formula & space group & system & expt. & functional & remark & result \\
\hline
SnPtCd₂ & Cmc2₁, #36 & [001] axis strained uniaxially by -0.5% & - & DFT (PBEsol) & - & N(E) within ~0.2 eV of EF 0.341 states/eV per atom \\
Rh₃Ni₃Ti₂ & R3̄m, #166 & - & - & DFT (PBEsol) & - & formation enthalpy -0.55 eV/atom \\
CoRuSi & P4/nmm, #129 & - & - & SevenNet-l3i5 (machine-learned potential) & - & V/N 12.5 Å3/atom \\
Ag2Sb2MnSe6 & C2 & C2 order with 44% unlike pairs & - & vdW-DF2 & - & N(E) within ~0.4 eV of EF 0.390 states/eV per atom; spin polarisation of the electronic states near the Fermi level 41.16 %; largest atomic spin magnetic moment 3.967 Bohr magnetons \\
GaAgSO & P1, #1 & ordered, space group P1, 55% unlike pairs & - & B1WC & doubtful: a label or description may not fit the structure that was computed & median of the optical transition energies 7.224 eV \\
Hf4TeS & Amm2 & - & - & PET-OMAD-S (machine-learned potential) & - & bulk elastic modulus 116 GPa \\
AlGa₄InN₆ & P3, #143 & [0001] axis strained uniaxially by -0.5% & - & GFN1-xTB (tight binding) & - & strain energy Es 0.170 meV per atom; stress along the uniaxial loading direction (positive for tension) -0.803 GPa \\
nitronium nitrate (dinitrogen pentoxide) & P6₃/mmc, #194 & at a pressure of 2 GPa & - & rev-vdW-DF2 & - & electron effective mass 8.56 m_0 \\
silica & P2₁/c, #14 & (001) plane strained biaxially by -3% & unstrained SiO2 (amorphous, fused quartz): refractive index = 1.46 (visible); unstrained SiO2 (phase not stated): electronic permittivity = 2.37 & GAM & - & average ε∞ 2.149; long-wavelength index of refraction (isotropic average) 1.466 \\
YCrCo6 & P4/mmm & - & - & N12 & doubtful: it includes the strain energy of another functional's geometry & formation enthalpy 0.07 eV/atom \\
α-lithium nitride & - & (0001) plane strained biaxially by -1.2% & - & DFT-LDA & - & orientationally averaged effective hole mass (harmonic average) 1.333 m_0 \\
Ag4Cu3Al & I4/mmm & - & - & hybrid DFT (HSE06) & - & calculated Eg 0.00 eV \\
Ru₂USi₂ & I4/mmm, #139 & - & band gap = 0 eV (a metal, no gap) & HISS & not the ground state & calculated Eg 0.00 eV \\
CoCu3Al & I4mm & - & - & AM05 & doubtful: it includes the strain energy of another functional's geometry & formation enthalpy 0.01 eV/atom \\
ReO3-type tungsten trioxide & - & +3% [110]/[001] shear strain & unstrained WO3 (P21/c): smallest direct gap = 3.5 eV (direct optical gap, photoelectrochemical) & MS0 & - & calculated min. direct gap 1.797 eV \\
Zr2OsSi2 & C2/m & - & - & DFT (PBEsol) & - & bulk elastic modulus 180 GPa \\
Nb₄HfC₅ & R3̄m, #166 & - & - & vdW-DF3-opt2 & - & V/N 11.4 Å3/atom \\
In2SnGeO7 & Cm & - & - & hybrid DFT (HSE06) & - & formation enthalpy -1.66 eV/atom \\
Cu₃Au₅ & I4mm, #107 & at a pressure of 4 GPa & - & DFT (PBEsol) & - & V/N 14.7 Å3/atom \\
BaFBr & P4/nmm, #129 & at the lattice parameters of BaFCl & unstrained BaFBr (P4/nmm): optical gap = 7.6 eV (excitation spectrum threshold) & PBE0 & - & calculated min. direct gap 6.581 eV \\
Ni₈CoFe₃ & Cmmm, #65 & - & - & PET-OMat-S (machine-learned potential) & - & V/N 11.0 Å3/atom \\
sulfur & C222₁, #20 & - & S (amorphous, glassy): bulk modulus = 7.9 GPa (273 K) & r2SCAN+D3(BJ) & doubtful: it relaxed to a cell whose proportions differ from the given one's by over 8% & bulk elastic modulus 11 GPa \\
MnCr₃Se₈ & R3̄m, #166 & (0001) plane strained biaxially by -3% & - & r2SCAN+rVV10 & - & N(E) within ~0.4 eV of EF 0.423 states/eV per atom; spin polarisation of the electronic states near the Fermi level 60.36 %; largest atomic spin magnetic moment 3.259 Bohr magnetons; strain energy Es 13.30 meV per atom; average in-plane normal stress (+ tensile, − compressive) -3.354 GPa \\
Pb₄BaTe₅ & Immm, #71 & - & - & SCAN & doubtful & orientationally averaged effective hole mass (harmonic average) 0.172 m_0 \\